[DFT-r2SCAN] CaRhSiN in P4/nmm: mean atomic volume = 15.6 Å³/atom
[DFT-r2SCAN] O4 Rb1 Re1(001) slab in I41/a, 16.2 Å film: VBM depth below vacuum = 7.85 eV
[DFT-HSE06] Ag1 Au1 Pd1(100) slab in C2, 9.2 Å film (remark: doubtful): density of states within about 0.2 eV of the Fermi energy = 0.252 states/eV per atom
[DFT-PBEsol] Zr2Ru3PdSi3 in Amm2: density of states within about 0.2 eV of the Fermi energy = 0.674 states/eV per atom, Voigt–Reuss–Hill shear modulus = 77.54 GPa, aggregate Young's modulus Y (VRH) = 207.5 GPa, Voigt-Reuss-Hill Poisson ratio ν_VRH = 0.338, longitudinal sound speed in the polycrystalline material = 6.155 km/s, vt (polycrystal) = 3.045 km/s
[rVV10] ZrS2Br2 in C2/m, sheet, 1 layer: cleavage energy = 0.27 J/m^2
[DFT-r2SCAN] In1 Sn2, film, in (001) orientation,, about 7 Å thick, with Sb for the outermost Sn (remark: doubtful): density of states within about 0.2 eV of the Fermi energy = 0.698 states/eV per atom
[DFT-HSE06] Hf2 N6 Sc1 Zr3(010) slab in C2/m, 14.4 Å film: calculated VBM–CBM gap = 0.00 eV
[DFT-HSE06] Pb2 S1 Se1 in P4/nmm: calculated minimum vertical band gap = 0.778 eV; vs expt.: PbS0.5Se0.5 (alloy, Fm-3m): band gap = 0.33 eV (300 K)